First-principles data

| crystal | space group | system | functional | remark | result | experimental value |
|---|---|---|---|---|---|---|
| Rb2SiH6 | Fm-3m | -2% biaxial strain in the (111) plane | DFT-HSE06 | - | electron band mass 0.44 m0 | - |
| tetragonal Mn₂Mo₃Pt₂Ni₃ | P4/mmm, #123 | - | PET-OMat-S (machine-learned potential) | - | VRH shear modulus G 84.82 GPa; polycrystalline Young's modulus (Hill) 222.4 GPa; elastic modulus C11 320.9 GPa; elastic modulus C12 62.76 GPa; elastic modulus C13 182.8 GPa; elastic modulus C33 315.3 GPa | - |
| hexagonal KCuSe | P6₃/mmc, #194 | - | DFT-r2SCAN | - | volume 24.1 Å3/atom | volume = 24.06 Å³/atom (diffraction) |
| monoclinic SnAsS₃ | C2/m, #12 | - | TPSS | - | threshold energy for strong absorption (10 per micrometer) 1.967 eV; R at 589 nm 39.11 %; refractive index at 589 nm 4.209; imaginary part of the refractive index at 193 nm 1.814 | - |
| cubic BeZn₃Se₄ | P4̄3m, #215 | +3% uniaxial strain along [001] | DFT-r2SCAN | - | volume 21.5 Å3/atom | - |
| Sn7S2Se2Te3 | R-3m | - | DFT-PBEsol | - | volume 27.4 Å3/atom | - |
| rhombohedral CdZn₃SiO₆ | R3m, #160 | - | DFT-HSE06 | - | theoretical lowest direct bandgap 1.812 eV | - |
| monoclinic ordered Al₀.₅Ga₀.₅Se | Cm, #8 | - | mBJ | - | theoretical lowest direct bandgap 2.510 eV | - |
| cubic NiAlSn | F4̄3m, #216 | - | MACE-MPA-0 (machine-learned potential) | - | polycrystalline P-wave velocity 5.022 km s⁻¹; isotropic aggregate VS 2.742 km s⁻¹; elastic-constant Debye temperature TD 350.5 K | - |
| orthorhombic BiSbO₄ | Cmmm, #65 | - | PET-MAD-S 1.6 (machine-learned potential) | - | VRH shear modulus G 56.04 GPa; polycrystalline Young's modulus (Hill) 149.5 GPa; highest phonon frequency at q = 0 for the cell used in the calculation 695.8 cm⁻¹; ν_VRH 0.334; polycrystalline P-wave velocity 5.425 km s⁻¹; isotropic aggregate VS 2.710 km s⁻¹ | - |
| GeSi8C | R3m | -3% uniaxial strain along [11-20] | DFT-r2SCAN | - | volume 18.1 Å3/atom | - |
| tetragonal CSe₂ | P4₂/mnm, #136 | at 2 GPa | rVV10 | - | electron band mass 0.63 m0 | - |
| rhombohedral SnGe₁₂Si | R3m, #160 | at 8 GPa | PET-OMAD-S (machine-learned potential) | - | volume 21.1 Å3/atom | - |
| YNi3B2 | P6/mmm | - | vdW-DF2 | - | N(E) within ~0.2 eV of EF 0.670 states/eV per atom | - |
| triclinic C₈H₈OSe₂ | P1̄, #2 | - | BEEF-vdW | doubtful | electron band mass 6.30 m0 | - |
| CsRbO2 | Aem2 | C2 order with 50% unlike pairs | DFT-HSE06 | - | theoretical VBM–CBM gap 3.35 eV | - |
| rhombohedral Ba₂SrIn₃Si₃H₃ | R3, #146 | - | DFT-PBEsol | - | theoretical VBM–CBM gap 0.44 eV | - |
| orthorhombic Ga₂HfO₅ | Cmcm, #63 | - | DFT (LDA) | - | electron band mass 0.35 m0 | - |
| RbMgAuTe2 | I-4m2 | - | TM | - | volume 30.0 Å3/atom | - |
| tetragonal YCo₂Ge₂ | I4/mmm, #139 | - | DFT-PBEsol | without LO-TO splitting | highest-frequency Γ mode without LO–TO splitting 310 cm⁻¹ | - |
| TiRuPt2Si5 | P3m1 | +0.75% uniaxial strain along [0001] | HLE17 | - | N(E) within ~0.2 eV of EF 0.405 states/eV per atom | - |
| orthorhombic Ta₇In | Cmmm, #65 | at 3 GPa | DFT-PBEsol | - | volume 17.7 Å3/atom | - |
| orthorhombic TiAlO₃ | Pnma, #62 | - | BEEF-vdW | - | N(E) within ~0.4 eV of EF 0.410 states/eV per atom; spin polarisation of the electronic states near the Fermi level 99.68 %; maximum local spin moment 0.930 Bohr magnetons | - |
| tetragonal Ca₂CoPtN | P4/mmm, #123 | - | DFT-PBEsol | - | N(E) within ~0.2 eV of EF 0.454 states/eV per atom; VRH shear modulus G 47.57 GPa; polycrystalline Young's modulus (Hill) 123.0 GPa; elastic modulus C11 155.8 GPa; elastic modulus C12 34.29 GPa; elastic modulus C13 53.67 GPa | - |